First-principles data

## La2Ag3Zn (space group Cm)
DFT (r2SCAN) results
λe-ph: 0.617
electronic mean free path at T = 300 K: 3.345 nm

## AgAl4 (space group C2/m), on the lattice of AgZn4
DFT (r2SCAN) results
λe-ph: 0.332
electronic mean free path at T = 300 K: 18.93 nm

## WC-type NbN, +1.5% [11-20]/[1-100] shear strain
DFT-PBEsol results
remark: doubtful
λe-ph: 0.101
electronic mean free path at T = 300 K: 20.86 nm
experiment: unstrained NbN (Fm-3m): electron–phonon coupling constant = 0.906 (by McMillan's formula)

## TaZr2C2 (space group #15)
DFT (r2SCAN) results
λe-ph: 0.337
electronic mean free path at T = 300 K: 7.712 nm

## VNbZrN3 (space group #8), in the unit cell of TaNbVN3
DFT-PBEsol results
λe-ph: 0.248
electronic mean free path at T = 300 K: 6.251 nm

## VMoSi4 (space group C2/m), on the lattice of TaMoSi4
DFT (r2SCAN) results
λe-ph: 0.257
electronic mean free path at T = 300 K: 7.969 nm

## ZnGe (space group #12)
DFT-PBEsol results
λe-ph: 0.432
electronic mean free path at T = 300 K: 11.26 nm

## Ag2PtZr (space group #63), in the unit cell of ZrPtPd2
DFT-PBEsol results
λe-ph: 0.559
electronic mean free path at T = 300 K: 4.076 nm

## BaCa (space group Fd-3m), on the lattice of BaSr
DFT (r2SCAN) results
remark: doubtful: two programs disagree under PBEsol
λe-ph: 0.181

## AuTiZr (space group #74)
DFT (r2SCAN) results
remark: doubtful
λe-ph: 1.177
electronic mean free path at T = 300 K: 1.101 nm

## rutile RuO2, +3.38% [100]/[001] shear strain
DFT (r2SCAN) results
λe-ph: 0.616
electronic mean free path at T = 300 K: 5.283 nm

## V2Hf2CN3 (space group #65)
DFT (r2SCAN) results
λe-ph: 0.617
electronic mean free path at T = 300 K: 3.330 nm

## MoNb (space group #227), in the unit cell of VMo
DFT-PBEsol results
λe-ph: 0.302
electronic mean free path at T = 300 K: 17.20 nm

## ZnCa (space group #221)
DFT (r2SCAN) results
λe-ph: 0.436
electronic mean free path at T = 300 K: 7.559 nm

## CuAl7 (space group Fm-3m), on the lattice of AgAl7
DFT-PBEsol results
λe-ph: 0.551
electronic mean free path at T = 300 K: 10.02 nm

## Al3Ca2 (space group #43)
DFT (r2SCAN) results
λe-ph: 0.377
electronic mean free path at T = 300 K: 5.050 nm

## orthorhombic NiGe (space group Pnma)
DFT-PBEsol results
λe-ph: 0.210
electronic mean free path at T = 300 K: 13.35 nm

## MoWTa (space group #38)
DFT (r2SCAN) results
λe-ph: 0.212
electronic mean free path at T = 300 K: 20.54 nm

## Cu2RhSc (space group #123)
DFT-PBEsol results
remark: doubtful
λe-ph: 0.097

## AuAg2In (space group Pmmm)
DFT (r2SCAN) results
λe-ph: 0.405
electronic mean free path at T = 300 K: 14.89 nm

## ZnPd2Ca2 (space group #71)
DFT (r2SCAN) results
λe-ph: 0.223
electronic mean free path at T = 300 K: 15.48 nm

## Nb4C3 (space group #12)
DFT (r2SCAN) results
λe-ph: 0.541
electronic mean free path at T = 300 K: 5.577 nm

## AlNi2Mg (space group #225)
DFT-PBEsol results
remark: doubtful: two programs disagree under PBEsol
λe-ph: 0.209

## VZr2N3 (space group #38), in the unit cell of Nb2VN3
DFT-PBEsol results
λe-ph: 0.522
electronic mean free path at T = 300 K: 4.413 nm

## rutile-type IrO2, -1% strain applied along the [110] axis
DFT (r2SCAN) results
λe-ph: 0.164
electronic mean free path at T = 300 K: 15.93 nm

## rock-salt ZrC (space group #225)
DFT-PBEsol results
λe-ph: 0.172
electronic mean free path at T = 300 K: 21.46 nm

## MoZr3N4 (space group #25)
DFT (r2SCAN) results
λe-ph: 0.641
electronic mean free path at T = 300 K: 2.965 nm

## CaLaZnIn (space group F-43m)
DFT (r2SCAN) results
λe-ph: 0.287
electronic mean free path at T = 300 K: 8.983 nm

## BaSrCuAg (space group F-43m), on the lattice of BaSrPdAg
DFT-PBEsol results
λe-ph: 0.474
electronic mean free path at T = 300 K: 5.135 nm

## V2TiSi6 (space group #21)
DFT (r2SCAN) results
λe-ph: 0.234
electronic mean free path at T = 300 K: 12.81 nm

## Ta2V2CN (space group Imm2)
DFT-PBEsol results
remark: doubtful
λe-ph: 0.878
electronic mean free path at T = 300 K: 1.263 nm

## RuV3 (space group #63), in the unit cell of Ti3Ru
DFT-PBEsol results
λe-ph: 0.319
electronic mean free path at T = 300 K: 7.407 nm